{"compound": "Pb2GeSn", "space_group": "P-4m2", "method": "PBEsol", "elastic constant C13 [GPa]": 30.88, "elastic constant C33 [GPa]": 51.77, "elastic constant C44 [GPa]": 21.39, "Poisson's ratio (Hill average)": 0.315, "longitudinal speed of sound in a polycrystal [km/s]": 2.862, "transverse speed of sound in a polycrystal [km/s]": 1.488}
{"compound": "Pd2BaSi", "space_group": "R-3m", "method": "PBEsol", "elastic constant C13 [GPa]": 43.92, "elastic constant C33 [GPa]": 101.5, "elastic constant C44 [GPa]": 13.71, "Drude plasma energy (mean over directions) [eV]": 5.703, "Drude plasma energy (in the basal plane) [eV]": 6.828, "resistivity times mean free path, ρλ (mean over directions) [10⁻¹⁶ Ω m²]": 11.56}
{"compound": "Al2ZnNiEu", "space_group": "I4mm", "method": "HSE06", "elastic constant C13 [GPa]": 58.69, "elastic constant C33 [GPa]": 90.75, "elastic constant C44 [GPa]": 38.66, "largest spin moment on one atom [μB]": 6.934, "Poisson's ratio (Hill average)": 0.320, "longitudinal speed of sound in a polycrystal [km/s]": 4.210}
{"compound": "Ga4PAs2Sb", "space_group": "P-42m", "method": "r2SCAN", "elastic constant C13 [GPa]": 48.64, "elastic constant C33 [GPa]": 111.8, "elastic constant C44 [GPa]": 57.24, "Poisson's ratio (Hill average)": 0.233, "Vickers hardness (empirical estimate) [GPa]": 6.887, "longitudinal speed of sound in a polycrystal [km/s]": 5.056}
{"compound": "RbK3Se2", "space_group": "P-4m2", "method": "PBEsol", "elastic constant C13 [GPa]": 10.48, "elastic constant C33 [GPa]": 29.52, "elastic constant C44 [GPa]": 7.09, "Poisson's ratio (Hill average)": 0.294, "longitudinal speed of sound in a polycrystal [km/s]": 3.250, "transverse speed of sound in a polycrystal [km/s]": 1.755}
{"compound": "Be4NaAs3", "space_group": "R-3m", "method": "PBEsol", "elastic constant C13 [GPa]": 19.49, "elastic constant C33 [GPa]": 99.99, "elastic constant C44 [GPa]": 28.30, "Poisson's ratio (Hill average)": 0.221, "longitudinal speed of sound in a polycrystal [km/s]": 5.602, "transverse speed of sound in a polycrystal [km/s]": 3.354}
{"compound": "Al2GaScN4", "space_group": "R3m", "method": "PBEsol", "elastic constant C13 [GPa]": 90.80, "elastic constant C33 [GPa]": 375.7, "elastic constant C44 [GPa]": 21.93, "Poisson's ratio (Hill average)": 0.356}
{"compound": "CdIn2SiO6", "space_group": "R-3", "method": "PBEsol", "elastic constant C13 [GPa]": 72.86, "elastic constant C33 [GPa]": 248.1, "elastic constant C44 [GPa]": 53.97, "Poisson's ratio (Hill average)": 0.305, "longitudinal speed of sound in a polycrystal [km/s]": 6.084, "transverse speed of sound in a polycrystal [km/s]": 3.223}
{"compound": "In2CuNb", "space_group": "P4/mmm", "method": "HSE06", "elastic constant C13 [GPa]": 85.98, "elastic constant C33 [GPa]": 197.5, "elastic constant C44 [GPa]": 71.09, "Poisson's ratio (Hill average)": 0.270, "longitudinal speed of sound in a polycrystal [km/s]": 4.827, "transverse speed of sound in a polycrystal [km/s]": 2.711}
{"compound": "ZrTaRu", "space_group": "I4mm", "method": "PBEsol", "elastic constant C13 [GPa]": 142.2, "elastic constant C33 [GPa]": 270.1, "elastic constant C44 [GPa]": 99.48, "Drude plasma energy (mean over directions) [eV]": 4.668, "Drude plasma energy (in the basal plane) [eV]": 5.110, "Drude plasma energy (along c) [eV]": 3.623}
{"compound": "Cd2AsBr", "space_group": "I-42d", "method": "PBEsol", "elastic constant C13 [GPa]": 31.08, "elastic constant C33 [GPa]": 51.34, "elastic constant C44 [GPa]": 13.47, "Poisson's ratio (Hill average)": 0.376}
{"compound": "HgMg6S6Se", "space_group": "R3m", "method": "PBEsol", "elastic constant C13 [GPa]": 38.94, "elastic constant C33 [GPa]": 90.25, "elastic constant C44 [GPa]": 15.08, "Poisson's ratio (Hill average)": 0.362, "longitudinal speed of sound in a polycrystal [km/s]": 5.035, "transverse speed of sound in a polycrystal [km/s]": 2.343}
{"compound": "TlNaI2", "space_group": "R3m", "method": "PBEsol", "elastic constant C13 [GPa]": 13.33, "elastic constant C33 [GPa]": 38.52, "elastic constant C44 [GPa]": 4.94, "Poisson's ratio (Hill average)": 0.352, "longitudinal speed of sound in a polycrystal [km/s]": 2.111, "transverse speed of sound in a polycrystal [km/s]": 1.008}
{"compound": "CuAgYLa", "space_group": "P4mm", "method": "PBEsol", "elastic constant C13 [GPa]": 57.27, "elastic constant C33 [GPa]": 94.36, "elastic constant C44 [GPa]": 26.43, "Drude plasma energy (mean over directions) [eV]": 4.567, "Drude plasma energy (in the basal plane) [eV]": 4.951, "Drude plasma energy (along c) [eV]": 3.679}
{"compound": "AlIr2Ti", "space_group": "I4/mmm", "method": "LDA", "elastic constant C13 [GPa]": 193.6, "elastic constant C33 [GPa]": 409.6, "elastic constant C44 [GPa]": 137.0, "Poisson's ratio (Hill average)": 0.288, "longitudinal speed of sound in a polycrystal [km/s]": 5.692, "transverse speed of sound in a polycrystal [km/s]": 3.106}
{"compound": "Sr2PI", "space_group": "P-3m1", "method": "PBEsol", "elastic constant C13 [GPa]": 11.30, "elastic constant C33 [GPa]": 64.20, "elastic constant C44 [GPa]": 9.28, "Poisson's ratio (Hill average)": 0.282, "longitudinal speed of sound in a polycrystal [km/s]": 3.481, "transverse speed of sound in a polycrystal [km/s]": 1.919}
{"compound": "TaGeAs", "space_group": "I4mm", "method": "HSE06", "elastic constant C13 [GPa]": 81.34, "elastic constant C33 [GPa]": 312.5, "elastic constant C44 [GPa]": 112.0, "Poisson's ratio (Hill average)": 0.219, "longitudinal speed of sound in a polycrystal [km/s]": 5.208, "transverse speed of sound in a polycrystal [km/s]": 3.124}
{"compound": "Tl2MgSiSe4", "space_group": "I-42m", "method": "PBEsol", "elastic constant C13 [GPa]": 18.59, "elastic constant C33 [GPa]": 79.91, "elastic constant C44 [GPa]": 10.90, "Poisson's ratio (Hill average)": 0.316, "longitudinal speed of sound in a polycrystal [km/s]": 2.784, "transverse speed of sound in a polycrystal [km/s]": 1.444}
{"compound": "AlLuIn2S6", "space_group": "R3", "method": "PBEsol", "elastic constant C13 [GPa]": 58.03, "elastic constant C33 [GPa]": 125.2, "elastic constant C44 [GPa]": 34.38, "Poisson's ratio (Hill average)": 0.325, "longitudinal speed of sound in a polycrystal [km/s]": 5.113, "transverse speed of sound in a polycrystal [km/s]": 2.605}
{"compound": "ZnY3", "space_group": "P4/mmm", "method": "PBEsol", "elastic constant C13 [GPa]": 35.16, "elastic constant C33 [GPa]": 71.13, "elastic constant C44 [GPa]": 39.13, "Drude plasma energy (mean over directions) [eV]": 3.114, "Drude plasma energy (in the basal plane) [eV]": 3.398, "Drude plasma energy (along c) [eV]": 2.449}
{"compound": "Li2CsTeBr", "space_group": "I4mm", "method": "PBEsol", "elastic constant C13 [GPa]": 8.95, "elastic constant C33 [GPa]": 19.78, "elastic constant C44 [GPa]": 5.89, "Poisson's ratio (Hill average)": 0.255, "longitudinal speed of sound in a polycrystal [km/s]": 2.552, "transverse speed of sound in a polycrystal [km/s]": 1.463}
{"compound": "Zr2HfS4Se2", "space_group": "P-3m1", "method": "optB88-vdW", "elastic constant C13 [GPa]": 11.26, "elastic constant C33 [GPa]": 41.94, "elastic constant C44 [GPa]": 11.55, "Poisson's ratio (Hill average)": 0.228}
{"compound": "CdMgLi2As2", "space_group": "P-4m2", "method": "PBEsol", "elastic constant C13 [GPa]": 29.26, "elastic constant C33 [GPa]": 92.68, "elastic constant C44 [GPa]": 36.49, "Poisson's ratio (Hill average)": 0.221, "longitudinal speed of sound in a polycrystal [km/s]": 4.811, "transverse speed of sound in a polycrystal [km/s]": 2.878}
{"compound": "NiYSi", "space_group": "P-6m2", "method": "PBEsol", "elastic constant C13 [GPa]": 93.17, "elastic constant C33 [GPa]": 98.45, "elastic constant C44 [GPa]": 66.98, "Drude plasma energy (mean over directions) [eV]": 4.853, "Drude plasma energy (in the basal plane) [eV]": 4.514, "Drude plasma energy (along c) [eV]": 5.468}
{"compound": "InCdPSe", "space_group": "R3m", "method": "PBEsol", "elastic constant C13 [GPa]": 37.86, "elastic constant C33 [GPa]": 105.0, "elastic constant C44 [GPa]": 19.63, "Poisson's ratio (Hill average)": 0.326, "longitudinal speed of sound in a polycrystal [km/s]": 4.138, "transverse speed of sound in a polycrystal [km/s]": 2.103}
{"compound": "NbRuPt2", "space_group": "P4/mmm", "method": "PBEsol", "elastic constant C13 [GPa]": 212.5, "elastic constant C33 [GPa]": 457.9, "elastic constant C44 [GPa]": 191.7, "Drude plasma energy (mean over directions) [eV]": 4.920, "Drude plasma energy (in the basal plane) [eV]": 4.419, "Drude plasma energy (along c) [eV]": 5.795}
{"compound": "YAlO3", "space_group": "R-3", "method": "PBEsol", "elastic constant C13 [GPa]": 104.9, "elastic constant C33 [GPa]": 276.7, "elastic constant C44 [GPa]": 78.26, "Poisson's ratio (Hill average)": 0.327, "longitudinal speed of sound in a polycrystal [km/s]": 7.490, "transverse speed of sound in a polycrystal [km/s]": 3.802, "observed": "YAlO3 (Pnma): longitudinal speed of sound 8.13 km/s (at room temperature, from the elastic moduli and density); YAlO3 (perovskite structure, Pnma): transverse speed of sound 4.57 km/s (polycrystal)"}
{"compound": "Zn2ZrAl", "space_group": "P4/mmm", "method": "PBEsol", "elastic constant C13 [GPa]": 87.61, "elastic constant C33 [GPa]": 134.0, "elastic constant C44 [GPa]": 89.24, "Drude plasma energy (mean over directions) [eV]": 5.986, "Drude plasma energy (in the basal plane) [eV]": 6.872, "Drude plasma energy (along c) [eV]": 3.613}
{"compound": "Zn2IrSr", "space_group": "R3m", "method": "PBEsol", "elastic constant C13 [GPa]": 22.38, "elastic constant C33 [GPa]": 94.22, "elastic constant C44 [GPa]": 14.15, "Poisson's ratio (Hill average)": 0.332, "longitudinal speed of sound in a polycrystal [km/s]": 3.590, "transverse speed of sound in a polycrystal [km/s]": 1.800}
{"compound": "Li2InGaTe4", "space_group": "I-4", "method": "PBEsol", "elastic constant C13 [GPa]": 24.14, "elastic constant C33 [GPa]": 40.04, "elastic constant C44 [GPa]": 16.37, "Poisson's ratio (Hill average)": 0.319, "longitudinal speed of sound in a polycrystal [km/s]": 2.993, "transverse speed of sound in a polycrystal [km/s]": 1.543}
{"compound": "VCrC", "space_group": "P3m1", "method": "HSE06", "elastic constant C13 [GPa]": 141.6, "elastic constant C33 [GPa]": 547.0, "elastic constant C44 [GPa]": 112.3, "Poisson's ratio (Hill average)": 0.254, "longitudinal speed of sound in a polycrystal [km/s]": 8.748, "transverse speed of sound in a polycrystal [km/s]": 5.022}
{"compound": "HgZn6S6Se", "space_group": "R3m", "method": "PBEsol", "elastic constant C13 [GPa]": 46.18, "elastic constant C33 [GPa]": 136.2, "elastic constant C44 [GPa]": 25.84, "Poisson's ratio (Hill average)": 0.321, "longitudinal speed of sound in a polycrystal [km/s]": 4.737, "transverse speed of sound in a polycrystal [km/s]": 2.433}